Q: What does r²SCAN give for AuBO$_{2}$ (P2$_{1}$)?
A: The density ρ is 7.94 g cm⁻³, the energy relative to competing phases is 66 meV atom⁻¹, the atomisation energy per atom is 5.38 eV atom⁻¹ and the DOS at E$_{F}$ is 0.07 per eV per atom.

Task: estimate the HSE06 result for Bi2Pa2NpHfO12 (Cm).
Answer: average volume per atom 13.2 Å³ per atom

Task: estimate the r²SCAN result for hexagonal SmTc₃B₂ (P6/mmm, No. 191).
Answer: bulk elastic modulus 203 GPa

Q: What does r²SCAN give for Sn$_{2}$LiK$_{4}$N$_{3}$ (I4/mmm)?
A: The formation energy from the elements is -0.03 eV atom⁻¹.

Q: What does r²SCAN give for the RuCo$_{2}$Mg$_{3}$ (10-11) surface (P-3m1) (remark: perhaps lowered by a distortion)?
A: The surface energy σ is 1.21 J/m².

Task: estimate the r²SCAN result for the Ru$_{3}$Fe$_{3}$La$_{2}$CaSi$_{6}$ (001) surface (I-4m2).
Answer: work function Φ 2.04 eV

Q: What does r²SCAN give for Cr3NiGe4 (R3)?
A: The bulk elastic modulus is 89 GPa.

Task: estimate the r²SCAN result for PaYCeO$_{6}$ (P3m1).
Answer: formation energy from the elements -3.90 eV atom⁻¹

Q: What does r²SCAN give for V$_{2}$Nb$_{7}$O$_{9}$ (P4/mmm)?
A: The density ρ is 6.84 g cm⁻³, the energy relative to competing phases is 33 meV atom⁻¹, the atomisation energy per atom is 6.64 eV atom⁻¹ and the DOS at E$_{F}$ is 0.41 per eV per atom.

Task: estimate the BEEF-vdW result for Sc3NbFe4Co2Be2 (Cm).
Answer: density ρ 6.07 g cm⁻³ and DOS at E$_{F}$ 0.51 per eV per atom

Q: What does r²SCAN give for half-Heusler NiZrGe (F-43m)?
A: The formation energy from the elements is -0.85 eV atom⁻¹.

Task: estimate the r²SCAN result for Li3Y2InF12 (C2/c).
Answer: density ρ 4.32 g cm⁻³, energy relative to competing phases 2 meV atom⁻¹ and atomisation energy per atom 5.13 eV atom⁻¹

Q: What does r²SCAN give for TaCu$_{4}$O$_{4}$ (P1)?
A: The average volume per atom is 12.2 Å³ per atom.

Q: What does r²SCAN give for Ir$_{2}$Ba (P4$_{3}$32)?
A: The formation energy from the elements is -0.36 eV atom⁻¹.

Task: estimate the r2SCAN+U result for MgFe$_{2}$C$_{4}$O$_{12}$ (P-1).
Answer: average volume per atom 9.9 Å³ per atom

Task: estimate the HSE06 result for W$_{5}$Al$_{12}$O$_{33}$ (C2/m).
Answer: theoretical band gap 1.85 eV

Q: What does r2SCAN+rVV10 give for titanium tritelluride (TiTe$_{3}$) (P2$_{1}$/m)?
A: The average volume per atom is 27.2 Å³ per atom.

Q: What does r2SCAN+U give for AlSc$_{2}$FeO$_{6}$ (P-6m2)?
A: The shear elastic modulus is 94 GPa and the E is 245 GPa.

Q: What does the RPA on the spins' coupling (on r2SCAN+U's orbitals) give for FeAs$_{2}$F$_{13}$ (Pnma)?
A: The energy of antiparallel relative to parallel spins in the random phase approximation is -28 meV per magnetic atom and the exchange coupling J through a single anion (RPA) is -14.0 meV.

Task: estimate the r²SCAN result for In$_{2}$SiO$_{3}$ (P1).
Answer: average volume per atom 16.4 Å³ per atom

In experiments on Fe3O4 (Fd-3m), the volume is 10.57 Å³/atom (diffraction).
Q: What does r2SCAN+U give for Fe3O4 (I41/amd)?
A: The average volume per atom is 10.9 Å³ per atom.

Task: estimate the r²SCAN result for VFeCuO$_{5}$ (Pnnm).
Answer: bulk elastic modulus 67 GPa

Measurements on MoB (I41/amd) find a bulk modulus of 311 GPa (powder, angle-dispersive X-ray diffraction in a diamond anvil cell).
Task: estimate the r²SCAN result for molybdenum monoboride (MoB) (Fm-3m).
Answer: bulk elastic modulus 286 GPa

Task: estimate the r2SCAN+rVV10 result for SnCu$_{3}$O$_{5}$ (P2$_{1}$).
Answer: net spin moment 0.00 μB/atom